{"formula": "FeB2", "sg": "Pnma", "case": "at 20 GPa", "xc": "PBEsol+DMFT", "theoretical band gap [eV]": 0.4}
{"formula": "In3GaSe4", "sg": "R3m", "case": "+0.8% uniaxial strain along [11-20]", "xc": "r²SCAN+D3(BJ)", "theoretical band gap [eV]": 0.7}
{"formula": "SrScPt2Ga4", "sg": "Amm2", "xc": "HSE06", "theoretical band gap [eV]": 0.0}
{"formula": "ScTi3", "sg": "Cmcm", "xc": "r²SCAN+SOC", "theoretical band gap [eV]": 0.0}
{"formula": "GaS", "sg": "R-3m", "case": "+1.5% shear strain between [11-20] and [0001]", "xc": "r²SCAN+D3(BJ)", "theoretical band gap [eV]": 2.0, "expt.": "GaS (3-layer polytype, R-3m): band gap 2.55 eV (film, room-temperature photoluminescence)"}
{"formula": "ScInN2", "sg": "P4/nmm", "case": "(001) in-plane biaxial strain of +1.5%", "xc": "PBEsol", "theoretical band gap [eV]": 0.4}
{"formula": "wurtzite zinc telluride", "sg": "P63mc", "xc": "DD-RSH-CAM", "theoretical band gap [eV]": 2.5, "expt.": "ZnTe (P63mc): band gap 2.3 eV (nanostructure, micro-photoluminescence of single nanowires at room temperature)"}
{"formula": "HfZr2SnO8", "sg": "P-42m", "xc": "RS-DDH", "theoretical band gap [eV]": 5.9}
{"formula": "Be2TeO", "sg": "P-4m2", "xc": "SCAN+rVV10", "theoretical band gap [eV]": 0.0}
{"formula": "carborundum (SiC)", "sg": "C2/m", "case": "-2.4% uniaxial deformation along [100]", "xc": "LDA", "theoretical band gap [eV]": 0.2, "expt.": "unstrained SiC (phase not stated): band gap 2.3 eV (298 K, one of two polymorphs)"}
{"formula": "Mg2Zn3Se3Te2", "sg": "Cm", "xc": "TASK", "theoretical band gap [eV]": 3.0}
{"formula": "Ga4Sn2TeS", "sg": "I-4", "xc": "GW (G0W0@HSE06)", "theoretical band gap [eV]": 0.8}
{"formula": "La4AsTe3", "sg": "Cmmm", "xc": "BEEF-vdW", "theoretical band gap [eV]": 0.0}
{"formula": "SbTeSe4", "sg": "P2/m", "xc": "LDA", "theoretical band gap [eV]": 0.0}
{"formula": "YRuIr", "sg": "Imma", "case": "(001) in-plane biaxial strain of -3%", "xc": "LDA", "theoretical band gap [eV]": 0.0}
{"formula": "NaBaAgSnS4", "sg": "I-4", "case": "at 2 GPa", "xc": "DD-PBE0+SOC", "theoretical band gap [eV]": 2.5}
{"formula": "InGaI6", "sg": "C2", "xc": "HSE06+D3(BJ)", "theoretical band gap [eV]": 1.9}
{"formula": "HfW3C2As2", "sg": "P3m1", "case": "on the lattice of HfTa3C2As2", "xc": "r²SCAN", "theoretical band gap [eV]": 0.0}
{"formula": "tantalum tetratelluride (TaTe4)", "sg": "P4/mcc", "case": "-0.8% uniaxial deformation along [001]", "xc": "TASK", "theoretical band gap [eV]": 0.0, "expt.": "unstrained TaTe4 (P4/mcc): band gap 0 eV (metallic, no gap)"}
{"formula": "AlNb2Mo2W", "sg": "Cm", "xc": "HSEsol", "theoretical band gap [eV]": 0.0}
{"formula": "titanium tritelluride (TiTe3)", "sg": "P21/m", "xc": "HSE06+D3(BJ)", "theoretical band gap [eV]": 0.0}
{"formula": "HfTiSn2C4", "sg": "P3m1", "xc": "LDA", "theoretical band gap [eV]": 1.0}
{"formula": "Ba2NiZnAs2", "sg": "P-6m2", "xc": "r²SCAN", "theoretical band gap [eV]": 0.0}
{"formula": "GaAl3As3Sb", "sg": "Amm2", "xc": "HISS", "theoretical band gap [eV]": 1.3}
{"formula": "SnGe3S4", "sg": "Pm", "case": "(001) in-plane biaxial strain of -1.2%", "xc": "rVV10", "theoretical band gap [eV]": 1.0, "expt.": "Ge0.75Sn0.25S (Pnma): band gap 1.4 eV (nanostructure, diffuse reflectance)"}
{"formula": "Ti2Si3C5", "sg": "Imm2", "xc": "M06-SX", "theoretical band gap [eV]": 1.7}
{"formula": "WC-type molybdenum monophosphide", "xc": "GW (G0W0@PBEsol)", "theoretical band gap [eV]": 0.0, "expt.": "band gap 0 eV (a metal, no gap)"}
{"formula": "manganese monotelluride (MnTe)", "sg": "Cmc21", "case": "(100) in-plane biaxial strain of -2.4%", "xc": "r²SCAN", "theoretical band gap [eV]": 2.0, "expt.": "unstrained MnTe (hexagonal, P63/mmc): optical gap 1.25 eV (300 K, optical absorption and reflection)"}
{"formula": "Pd4Cu", "sg": "I4/mmm", "xc": "r²SCAN", "theoretical band gap [eV]": 0.0}
{"formula": "GaAlS2Se", "sg": "Cm", "case": "+1% biaxial strain in the (100) plane, other dimensions held", "xc": "HSE12", "theoretical band gap [eV]": 3.3}
{"formula": "Cd2MnI5Cl", "sg": "Cm", "xc": "HSE06", "theoretical band gap [eV]": 3.1}
{"formula": "In2BiSbSe4", "sg": "P2/m", "case": "+1.6% biaxial strain in the (001) plane, other dimensions held", "xc": "r²SCAN+SOC", "theoretical band gap [eV]": 0.0}